Simulation summary

We ran PBE+D3(BJ) on TiSn$_{2}$PtS$_{8}$ in P2/m and found that its formation energy per atom is -0.7 eV atom⁻¹. We ran DFT (PBEsol) on cubic potassium silicofluoride (remark: doubtful) and found that its m$_{h}$* (harmonic average over directions) is 5.511 m0. When Co2Ni2SnSi7 in Fmm2 is calculated with PET-OMat-S (machine-learned potential), the K$_{0}$ is 149 GPa. We ran PBE+D3(BJ) on SnMoS$_{4}$ in Cm ([010] axis strained uniaxially by -0.8%) and found that its average DOS within approximately ±0.2 eV of the Fermi level is 0.343 states/eV per atom, its elastic strain energy is 0.516 meV per atom and its uniaxial stress (+ tensile, − compressive) is -0.981 GPa. We ran MACE-MPA-0 (machine-learned potential) on AuIn$_{2}$Sb$_{2}$ in Aea2 and found that its G$_{VRH}$ is 9.95 GPa and its VRH-averaged elastic modulus E is 27.88 GPa. We ran SevenNet-l3i5 (machine-learned potential) on Pb$_{2}$HfSnO$_{6}$ in P4/mmm (remark: without LO-TO splitting) and found that its maximum zone-center phonon frequency (no LO-TO splitting) is 718 cm⁻¹. We ran DFT (PBE) on Ba$_{3}$GeO$_{5}$ in I4/mcm (+0.5% equibiaxial strain in (001)) and found that its unit-cell edge length a is 7.447 Å, its lattice parameter c is 11.69 Å, its density is 5.784 g/cm^3, its mean nearest-neighbour distance is 2.208 Å, its shortest center-to-vertex distance in the Ba coordination polyhedron is 2.655 Å and its d$_{max}$ from Ba to its first coordination shell is 3.099 Å. In experiments on unstrained Ba3GeO5 (tetragonal), the density is 5.79 g/cm³. We ran DFT (PBE) on PtPdSi in F$\bar{4}$3m (same cell size and shape as PtCoSi) and found that its calculated E$_{gap}$ is 0.0 eV. When willemite-II trisilicon tetranitride is calculated with vdW-DF, the formation energy per atom is -1.1 eV atom⁻¹. In the lab, Si3N4 (β, P63) shows a formation enthalpy of -852 kJ/mol. When L10 FePd in P4/mmm is calculated with AM05+SOC, the average DOS within approximately ±0.2 eV of the Fermi level is 0.744 states/eV per atom, the avg. Fermi velocity v$_{F}$ is 4.253 10⁵ m/s and the largest local spin magnetic moment μ$_{spin}$ is 3.012 μ_B. Experiment gives it an ordered moment of 3.01 μB (for Fe, extrapolated from room temperature to 0 K, by neutron diffraction). When InGaSb$_{2}$ in P3m1 is calculated with DFT (PBEsol), the K$_{0}$ is 46 GPa. We ran CHGNet 0.3.0 (machine-learned potential) on HgZnS2 in R3m (-0.8% biaxial strain in the (11-20) plane) and found that its elastic strain energy is 0.494 meV per atom and its direction-averaged in-plane stress σ$_{ip}$ (positive for tension) is -0.424 GPa. When chalcopyrite CGSe is calculated with DFT (PBEsol), the unit-cell edge length a is 5.575 Å, the lattice parameter c is 11.08 Å, the density is 5.617 g/cm^3, the mean nearest-neighbour distance is 2.397 Å, the shortest center-to-vertex distance in the Se coordination polyhedron is 2.385 Å and the d$_{max}$ from Se to its first coordination shell is 2.434 Å. Measurements on CuGaSe2 (I-42d) find a = 5.61 Å (298 K) and a density of 5.56 g/cm³ (chalcopyrite). When RuFeTe₄ in P2/m (+1% axial strain in the [010] direction) is calculated with MACE-MPA-0 (machine-learned potential), the cell volume per atom is 23 Å³/atom. When NbMoCo$_{6}$ in P$\bar{6}$m2 is calculated with DFT-LDA (remark: doubtful), the net magnetization is 0.0 μB/atom. When MoSiC$_{2}$ in P6$_{3}$mc (-1% equibiaxial strain in (10$\bar{1}$0)) is calculated with AM05, the average DOS within approximately ±0.2 eV of the Fermi level is 0.344 states/eV per atom. When InAlPSb in Pmm2 is calculated with HSE06 hybrid DFT, the calculated E$_{gap}$ is 0.7 eV. When t-tellurium (under an applied pressure of 3 GPa) is calculated with r2SCAN+rVV10, the min. optical phonon freq. at Γ (imag. as negative) is 88.02 cm⁻¹. When an atomically thin sheet of TlBr (thallous bromide) (biaxial in-plane strain ε = +1.6%) is calculated with DFT (PBE), the E$_{vac}$ − E$_{CBM}$ is 2.5 eV. When In4Ga3As7 in R3m (-2% biaxial strain in the (0001) plane) is calculated with DFT (PBEsol), the elastic strain energy is 8.155 meV per atom and the direction-averaged in-plane stress σ$_{ip}$ (positive for tension) is -2.636 GPa. We ran DFT (PBE) on Ga$_{3}$Al$_{3}$Sb$_{3}$Bi$_{2}$As in Cm (under an applied pressure of 1.5 GPa) and found that its d$_{max}$ from Al to its first coordination shell is 2.745 Å and its relative change in volume ΔV/V$_{0}$ is -3.186 %. When Ta$_{3}$TiSi$_{8}$ in C222 ([010] axis strained uniaxially by -2.4%) is calculated with MACE-MPA-0 (machine-learned potential), the elastic strain energy is 10.16 meV per atom and the uniaxial stress (+ tensile, − compressive) is -9.503 GPa. When NiNbO$_{2}$S$_{2}$ in Pm (under an applied pressure of 8 GPa) is calculated with DFT (PBEsol), the average DOS within approximately ±0.2 eV of the Fermi level is 0.538 states/eV per atom. When In$_{2}$AlGaTe$_{6}$ in P1 is calculated with GW (G₀W₀@PBE), the calculated minimum vertical band gap is 1.304 eV. When PdNiSi$_{2}$ in Pmn2$_{1}$ (same cell size and shape as PdNiGe$_{2}$) is calculated with DFT (PBE), the calculated E$_{gap}$ is 0.0 eV. We ran MACE-MPA-0 (machine-learned potential) on CoMo$_{2}$ in Fmmm and found that its cell volume per atom is 14 Å³/atom. We ran PW91 on KNaZn$_{2}$F$_{6}$ in Fm$\bar{3}$m ([001] axis strained uniaxially by -1.5%) and found that its cell volume per atom is 13 Å³/atom. When W$_{3}$NbS$_{7}$Se in P3m1 (+2% (0001) biaxial strain, out-of-plane dimension fixed) is calculated with optB88-vdW (remark: doubtful), the average DOS within approximately ±0.4 eV of the Fermi level is 0.197 states/eV per atom. When BaMg$_{2}$Bi$_{2}$ in P$\bar{3}$m1 is calculated with DFT (PBE), the unit-cell edge length a is 4.915 Å, the lattice parameter c is 8.311 Å, the density is 5.768 g/cm^3 and the mean nearest-neighbour distance is 3.102 Å. Experiment gives it a = 4.86, c = 8.22 Å (Al2CaSi2 type, X-ray diffraction) and a density of 5.95 g/cm³ (Al2CaSi2 type, X-ray density). When Rh$_{2}$P (dirhodium phosphide) in Fm$\bar{3}$m is calculated with DFT (PBEsol), the density is 9.544 g/cm^3, the mean nearest-neighbour distance is 2.374 Å, the unit-cell edge length a is 5.483 Å and the Rh-site bond length averaged over the 4 nearest neighbours is 2.374 Å. In experiments on Rh2P (Fm-3m), the density is 9.13 g/cm³ (cubic) and a = 5.516 Å. When chalcopyrite lithium indium disulfide in I$\bar{4}$2d is calculated with PET-OMat-S (machine-learned potential), the min. optical phonon freq. at Γ (imag. as negative) is 88.33 cm⁻¹. When In$_{4}$Se$_{3}$S in P3m1 (-2% equibiaxial strain in (0001)) is calculated with DFT-LDA, the cell volume per atom is 27 Å³/atom.